DFT results

## Rb2SiCl6 [Fm-3m]
r2SCAN+rVV10 shifted to the HSE06 gap results
photon energy hν at the 10 per micron onset of direct absorption: 8.05 eV
α_direct at λ = 589 nm: 0.00 per μm
ideal solar cell efficiency η (thickness L = 0.5 μm, direct absorption): 0.0 %

## La2YNi2B2N3 [I4/mmm]
r2SCAN results
interband ε2 averaged over 800–2500 nm: 9.7

## CoFe3Cr2(PO4)6 [R3]
r2SCAN+U results
cobalt site moment: -3.02 μ_B

## C4H10N4O2 [P2_1/c]
HSE06 results
calculated Eg: 5.76 eV

## BaHf2F11 [Ibam]
r2SCAN results
formation energy from the elements: -3.75 eV per atom

## K3ScNb2O8 [P-3m1]
HSE06 results
calculated minimum vertical gap between the valence and conduction bands: 5.69 eV
calculated SOC-corrected band gap: 5.56 eV

## SrFeSbO5 [C2/c]
r2SCAN+U results
shortest Fe–O distance: 1.88 Å
shortest Sb–O distance: 1.96 Å
shortest Sr–O distance: 2.47 Å

## Ba2PdAu3Ga4 [P-4m2]
r2SCAN results
compression modulus: 70 GPa

## RaBrCl [Pnma]
r2SCAN+rVV10 results
electric field gradient Vzz at Ra: -9.44 ×10²¹ V/m²
Ra-site field-gradient asymmetry parameter: 0.93
electric field gradient Vzz at Br: -4.09 ×10²¹ V/m²
Br-site field-gradient asymmetry parameter: 0.17
absolute value of eQV_zz/h at the bromine nucleus: 30.5 MHz
Br NQR frequency ν_NQR (highest line): 15.3 MHz

## Y2IrPtGa4 [Amm2]
r2SCAN results
shear modulus μ: 49.5 GPa
elastic modulus (E): 129 GPa
Poisson's ratio (μ): 0.31
theoretical density: 9.57 g/cc
bulk modulus: 106 GPa
universal anisotropy index (5G_V/GR + KV/KR − 6): 1.1

## SrAl2 [P4/nmm]
r2SCAN results
nearest-neighbour Al–Al distance: 2.75 Å
shortest Sr–Al distance: 3.31 Å

## Mo2GaC [P-6m2]
r2SCAN results
calculated Eg: 0.00 eV
experiment: Mo2GaC (P63/mmc): band gap 0 eV (a metal, no gap)

## FeSn3Te [Pm-3m]
r2SCAN+rVV10 results
formation energy from the elements: 0.07 eV per atom

## W2Fe3P [P6_3/mmc]
r2SCAN results
calculated SOC-corrected band gap: 0.00 eV

## Al2AmSi2O8 [P-3c1]
r2SCAN results
magnetization: 0.45 T

## Nb9PdAs7 [P-6]
r2SCAN results
density of states at the Fermi level: 0.43 per eV per atom